GaS in R-3m, neutral S vacancy, 28-atom cell, S-rich | PET-MAD-S 1.6+D3(BJ) (machine-learned potential) | formation energy 3.51 eV
Ga₆InAlP₂As₆ in Cm, #8 | PBE+D3 | cell volume per atom 23.4 Å³/atom
elemental tin (Sn) in Cmce, orthorhombic, (001) surface plane, d$_{slab}$ = 9.7 Å | PBEsol (remark: doubtful) | near-Fermi-level density of states (DOS, window half-width ≈ 0.2 eV) 0.553 states/eV per atom
Ge5Si11 in Pm, neutral Ge interstitial, 32-atom cell, Si-rich | PBE (remark: doubtful: it includes the strain energy of another functional's geometry) | formation energy 3.79 eV
V2W3 in C2/m, (110) surface, 8.2 Å film | PBEsol | near-Fermi-level density of states (DOS, window half-width ≈ 0.2 eV) 0.937 states/eV per atom
In2GaAlO6 in R3, neutral Li interstitial, 40-atom cell, from the pure elements | PBE | formation energy 0.51 eV
copper (Cu) in Fm$\bar{3}$m, cubic, neutral copper vacancy, relative to the pure elements, supercell of 27 atoms | PBEsol | formation energy 1.17 eV; vs experiment: Cu (Fm-3m): vacancy formation energy = 1.28 eV (monovacancy)
beta-Ge3N4 in P63/m, (0001) surface, 4.7 Å film | PBEsol | valence band maximum below the vacuum level 6.00 eV
HfTi$_2$VO$_8$ (hafnium titanium vanadium oxide) in Pm, monoclinic, neutral oxygen vacancy (site 4 of 8), 24-site supercell | WC | total magnetization of the cell 4 μ_B | maximum site-projected spin moment 1.620 μ_B
barium monotelluride (BaTe), (110) film, approximately 10 Å thick, with Sr on the outermost Ba sites | WC | computed electronic band gap 2.09 eV
thallium bismuth diselenide (TlBiSe$_2$) in R$\bar{3}$m, rhombohedral, (11$\bar{2}$0) surface plane, d$_{slab}$ = 8.6 Å | MACE-MPA-0 (machine-learned potential) | specific surface energy 0.24 J/m^2
Al$_4$Ga$_2$As$_3$I$_3$ in Cm, monoclinic | PET-OMat-S (machine-learned potential) (remark: doubtful: it includes the strain energy of another functional's geometry) | excess enthalpy over a mechanical mixture of Cm Ga$_2$AsI and Cm Al$_2$AsI 11.08 meV atom⁻¹
tin difluoride (SnF$_2$) in Fm$\bar{3}$m, cubic | HSE06@PBE | computed electronic band gap 4.33 eV
Co$_2$NiAl intermetallic in I4/mmm, tetragonal, copper dopant on a nickel site, substitution level 1/8 | PBEsol | lattice constant a 3.532 Å | cell parameter along the c axis 7.028 Å | average distance from the dopant site to its 12 nearest neighbors 2.508 Å | change in average atomic volume 0.342 %
Fe2CoMn2 in I4mm, neutral Mn vacancy (next to 8 Fe), 25-atom cell, from the pure elements | MACE-MPA-0 (machine-learned potential) | formation energy 1.71 eV
NaBi intermetallic in P4/mmm, tetragonal, (110) surface plane, d$_{slab}$ = 4.8 Å | r2SCAN (remark: doubtful) | vacuum work function 2.85 eV
ScGe$_2$SbSe$_5$ in P3m1, trigonal, sheet, 1-layer slab | LDA (remark: doubtful: it includes the strain energy of another functional's geometry) | E$_{form}$ -0.60 eV/atom
C54 titanium disilicide, (001) surface plane, d$_{slab}$ = 4.3 Å | PBE | near-Fermi-level density of states (DOS, window half-width ≈ 0.2 eV) 0.781 states/eV per atom
iron trigallide (FeGa$_3$) in P4$_2$/mnm, tetragonal, (001) surface plane, d$_{slab}$ = 9.8 Å | PET-OMat-S (machine-learned potential) | specific surface energy 1.51 J/m^2
ZrSSe in P3m1, trigonal, sheet, 5-layer | PET-OMAD-S+D3(BJ) (machine-learned potential) | cleavage energy E$_{cl}$ 0.76 J/m^2
Cu3Al in Pmmn, (100) surface, 4.2 Å film | PBE | vacuum work function 4.60 eV
Y$_6$GaBCPb in P4mm, tetragonal | PBE (remark: doubtful: it includes the strain energy of another functional's geometry) | E$_{form}$ -0.46 eV/atom
demicheleite-(I) (bismuth thioiodide), (010) surface plane, d$_{slab}$ = 4.2 Å | BLYP | valence band maximum below the vacuum level 5.90 eV; vs experiment: BiSI (Pnma): ionisation energy = 6.1 eV (approximate; BiOI contamination observed on sample surface)
Hf$_2$ZrCN$_2$ in Pm, monoclinic | PW91 (remark: doubtful: it includes the strain energy of another functional's geometry) | excess enthalpy over a mechanical mixture of P2/m Hf$_2$ZrN$_3$ and P2/m Hf$_2$ZrC$_3$ -38.55 meV atom⁻¹
Li$_2$VWO$_4$ (lithium vanadium tungsten oxide) in P$\bar{1}$, triclinic | r2SCAN | cell volume per atom 8.6 Å³/atom
ordered PbSe$_{0.625}$S$_{0.375}$, sheet | HSE06@PBE | computed electronic band gap 1.96 eV
NiIrGeSi in Pmm2, orthorhombic | PBE | average nearest-neighbor distance around Ir (CN = 10) 2.671 Å
orthorhombic dicobalt phosphide, (001) surface plane, d$_{slab}$ = 13.1 Å | r2SCAN | near-Fermi-level density of states (DOS, window half-width ≈ 0.2 eV) 1.127 states/eV per atom
V$_2$CO in R$\bar{3}$m, rhombohedral | LDA | cell volume per atom 8.8 Å³/atom
ordered Sn$_{0.25}$Si$_{0.75}$ in R3m, rhombohedral, antimony dopant on a tin site, substitution level 1/7 | PET-OMat-S (machine-learned potential) | ΔE$_{sub}$ 0.37 eV
bcc Fe in Im-3m, (001) surface, 7.0 Å film | PBEsol | vacuum work function 3.99 eV; vs experiment: work function = 4.67 eV ((001) face)
WMoSeTe$_3$ in P3m1, trigonal, phosphorus dopant on a tellurium site (site 1 of 3), substitution level 1/12 | PBEsol (remark: doubtful: the moment doesn't fit the electron count, so bands are partly filled on this k-mesh) | total magnetization of the cell 0.676 μ_B | maximum site-projected spin moment 0.190 μ_B